Bi₅O₃₆PbPtSc₅Sr₁₂ in #1 was studied in r2SCANh, where its volume equals 13.6 Å³ per atom.

Co₇Fe₃ in #65 was studied in DFT-r2SCAN, where its volume equals 11.2 Å³ per atom.

GaNb₃ in #123 was studied in DFT-r2SCAN, where its volume equals 17.6 Å³ per atom. When GaNb3 (Pm-3n) is measured, the volume is 17.21 Å³/atom (diffraction).

Al₆Rb₇Si₆ in #69 was studied in r2SCAN+rVV10, where its volume equals 39.7 Å³ per atom.

Within DFT-r2SCAN, C₁₇Si₁₅ in #6 is found to have a volume of 10.0 Å³ per atom.

Within r2SCAN+rVV10, 2H-LiNbSe₂ is found to have a volume of 18.0 Å³ per atom.

Ge₂Mg₃Te₂ in #164 was studied in r2SCAN+rVV10, where its volume equals 26.9 Å³ per atom.

Within DFT-r2SCAN, Al₂SiZr₃ in #63 is found to have a volume of 19.2 Å³ per atom.

Within DFT-r2SCAN, S₃SeSi₂ in #5 is found to have a volume of 25.4 Å³ per atom.

Hf₂Te in #129 was studied in DFT-r2SCAN, where its volume equals 25.4 Å³ per atom.

Na2SiTeSe2 in Cmc21 was studied in DFT-r2SCAN, where its volume equals 31.0 Å³ per atom.

Within r2SCAN+rVV10, Ba₂SiSr₂Te₂ in #24 is found to have a volume of 36.4 Å³ per atom.

MgZn2Mo2O9 in P21/m was studied in DFT-r2SCAN, where its volume equals 14.6 Å³ per atom.

Al₆Cd₄Te₁₃ in #217 was studied in HSE06+D3, where its volume equals 36.0 Å³ per atom.

Within DFT-r2SCAN, Co₂Ir₃ in #12 is found to have a volume of 13.0 Å³ per atom.

Within DFT-r2SCAN, Y3NiSb3 in P3m1 is found to have a volume of 26.3 Å³ per atom.